DFT results

Within HSE06, antifluorite Li₂Se (Fm3̄m) is found to have an a of 5.984 Å. In experiments on Li2Se (Fm-3m), a = 6.01 Å (cF12). Within r²SCAN, LaNi (Cmcm) is found to have an average volume per atom of 22.7 Å³/atom. Within PBEsol, anatase TiO₂ (remark: without LO-TO splitting) is found to have a highest Γ-point phonon frequency of 618 cm^-1. As measured, it has a highest zone-centre phonon of 639 cm⁻¹ (anatase, powder, Raman). Within r²SCAN, SmNbO4 (C2/c) is found to have a clamped-ion dielectric permittivity ε(∞) of 4.45. rutile-type FeF₂ was studied in revPBE, where its average volume per atom equals 13.0 Å³/atom. Experiment gives it a volume of 12.16 Å³/atom (diffraction). MnSn₂ (I4/mcm) was studied in vdW-DF-cx, where its formation energy from the elements equals -0.02 eV atom⁻¹. When MnSn2 (I4/mcm) is measured, the formation enthalpy is -27.4 kJ/mol (tetragonal, 298 K). Within HSE06, Mg₃Sb₂ (P3̄m1) is found to have a calculated energy band gap of 0.59 eV. As measured, it has a band gap of 0.82 eV (hexagonal). diamond-cubic Ge (Fd-3m) was studied in r²SCANh (remark: the same as without the splitting, since it has no polar mode), where its highest Γ-point phonon frequency including LO-TO splitting equals 303 cm^-1. In the lab, it shows a zone-centre LO phonon of 9.02 THz (diamond). Fe₃Si (Fm3̄m) was studied in revTPSS, where its spin moment at the Fe site equals 2.51 μB. Experimentally, Fe3Si (Fm-3m) has an ordered moment of 2.3 μB (DO3, for Fe, B site, neutron diffraction). Within HSEsol, CsGdCdSe₃ (Cmcm) (remark: in its own antiferromagnetic order) is found to have a total magnetic moment per atom of 0.00 Bohr magnetons per atom. wurtzite-stannite Cu₂CdGeS₄ (Pmn2₁) was studied in revTPSS, where its a equals 7.722 Å, its cell parameter along the b axis equals 6.542 Å and its lattice parameter c equals 6.300 Å. In the lab, it shows a = 7.705 Å (powder X-ray diffraction, on the paper's own axes). Within B3LYP, La₄FeSb₂Se₁₀ (Pbcm) is found to have an a of 16.009 Å, a cell parameter along the b axis of 8.204 Å and a lattice parameter c of 14.165 Å. In experiments on it, a = 15.596, b = 7.869, c = 13.96 Å (293 K, diffraction, on the paper's own axes). NbMn₂ (P6₃/mmc) was studied in vdW-DF3-opt2, where its a equals 4.776 Å and its lattice parameter c equals 7.847 Å. As measured, it has a = 4.89, c = 8 Å (C14, powder, second phase present, XRD Rietveld). ZrI₃ (Pmmn) was studied in r²SCAN, where its cell parameter along the b axis equals 13.130 Å. In experiments on ZrI3 (Pmmn), a = 6.679, b = 12.594, c = 7.292 Å (293 K, diffraction, on the paper's own axes). rutile RuO₂ was studied in r²SCANh, where its calculated Eg (direct) equals 0.35 eV. B2 ScPd was studied in MS2, where its a equals 3.288 Å. In the lab, ScPd (Pm-3m) shows a = 3.282 Å (CsCl type). Within PBEsol, bütschliite K₂Ca(CO₃)₂ is found to have a formation energy from the elements of -2.09 eV atom⁻¹. Within vdW-DF2, KBH4 (P42/nmc) is found to have an a of 4.713 Å and a lattice parameter c of 6.590 Å. Experimentally, KBH4 (P42/nmc) has a = 4.684, c = 6.571 Å (low-temperature tetragonal, below 197 K). calcite-type FeCO₃ was studied in BEEF-vdW, under hydrostatic pressure, where its incompressibility equals 92 GPa. In the lab, FeCO3 (R-3c) shows a bulk modulus of 123.7 GPa (siderite, isotropic polycrystal average). Within PBEsol with ACBN0's U's, Li₂In₂GeSe₆ (Cc) (geometry: r2SCAN-rVV10) is found to have a calculated energy band gap of 1.88 eV. As measured, Li2In2GeSe6 (Cc) has a band gap of 2.3 eV (powder). Ce3Ga3Ge2O10S3 (P-62c) was studied in vdW-DF3-opt2, where its average volume per atom equals 15.6 Å³/atom. CaGa₂O₄ (Pna2₁) was studied in PBE (remark: of the electrons alone, at long wavelengths), where its refr. index equals 1.88 and its linear birefringence equals 0.0473. Experimentally, CaGa2O4 (phase not stated) has a refractive index of 1.778 (at 589 nm, greatest principal value). Within RPBE, CoTiO₃ (R3̄) is found to have a clamped-ion dielectric permittivity ε(∞) of 11.2. As measured, it has an electronic permittivity of 4.08 (ilmenite, single crystal, along c, 300 K, far-infrared reflectivity fit). Within LAK, KInS₂ (C2/c) is found to have an average volume per atom of 28.6 Å³/atom. When it is measured, the volume is 27.91 Å³/atom (diffraction).